First-principles data

Ti₂NbCN₂ (P3m1, #156)
functional: PBEsol
remark: doubtful
bulk modulus B: 300 GPa

Pb₃CdS₄ (R-3m, #166)
functional: PET-OMAD-S (machine-learned potential)
elastic tensor component C44: 34.56 GPa
ν_VRH: 0.325
longitudinal wave speed cL in a polycrystal: 3.497 km s⁻¹
vt (polycrystal): 1.779 km s⁻¹
θD from elastic constants: 205.5 K

ordered LiI₀.₇₅Cl₀.₂₅ (Pm-3m, #221)
functional: PET-OMAD-S (machine-learned potential)
remark: doubtful: the cell and its end members may not have kept one structure
energy of mixing ΔE_mix (reference states: LiCl and LiI, both in space group Fm-3m): 52.33 meV per atom

B2 AuZn, +0.5% [111] uniaxial strain
functional: MACE-MPA-0 (machine-learned potential)
ΔE vs. the undeformed cell: 0.135 meV per atom
uniaxial stress (tension positive): 0.531 GPa

Li2O (Fm-3m), at 10 GPa
functional: PBE0@PBE
computed Eg^dir: 8.616 eV

L21-TiNi₂Al
functional: r2SCAN
electronic density of states near the Fermi level (within about 0.2 eV): 0.817 states/eV per atom
average vF: 3.242 10⁵ m/s
intraband plasma frequency ωp (isotropic average): 4.370 eV
direction-averaged ρλ: 8.901 10⁻¹⁶ Ω m²

D022 TiAl3 (I4/mmm)
functional: PBE
lowest optical phonon frequency at Γ (imaginary shown as negative): 198.1 cm⁻¹

BaAlGe (P-6m2)
functional: PBE
electronic density of states near the Fermi level (within about 0.2 eV): 0.539 states/eV per atom
average vF: 4.643 10⁵ m/s

dolomite CaMgC₂O₆ (R-3, #148), 4 GPa
functional: PET-OMAD-S (machine-learned potential)
average volume per atom: 10 Å³/atom
expt.: CaMgC2O6 (R-3) at ambient pressure: volume 10.71 Å³/atom (diffraction)

cuprite (Cu₂O), under uniaxial strain of +1.5% in the [001] direction, other dimensions fixed
functional: PBEsol
lowest optical phonon frequency at Γ (imaginary shown as negative): 65.98 cm⁻¹

AuAg2In (P-3m1)
functional: r2SCAN
average volume per atom: 19 Å³/atom

B1 PbSe
functional: SCAN
hole eff. mass (directional harmonic avg.): 0.123 m_0
expt.: hole mass 0.34 m_e (weighted average)

LiGa₂Sn (Fm-3m, #225), cell parameters taken from LiAg₂Sn
functional: LDA
remark: doubtful
electronic density of states near the Fermi level (within about 0.2 eV): 0.496 states/eV per atom
average vF: 9.378 10⁵ m/s

BaMg₂Sb₂ (P-3m1, #164), (0001) biaxial strain, ε = +1.6%
functional: PBE+D3
ΔE vs. the undeformed cell: 4.192 meV per atom
mean in-plane normal stress in the tension-positive convention: 1.248 GPa

VCd₃ (I4/mmm, #139)
functional: PBEsol
elastic tensor component C33: 85.71 GPa
elastic tensor component C44: 27.87 GPa
max. atomic spin moment ms: 2.634 Bohr magnetons

TiAlRu₂ (P4/mmm, #123)
functional: LDA
electronic density of states near the Fermi level (within about 0.2 eV): 0.634 states/eV per atom
average vF: 3.866 10⁵ m/s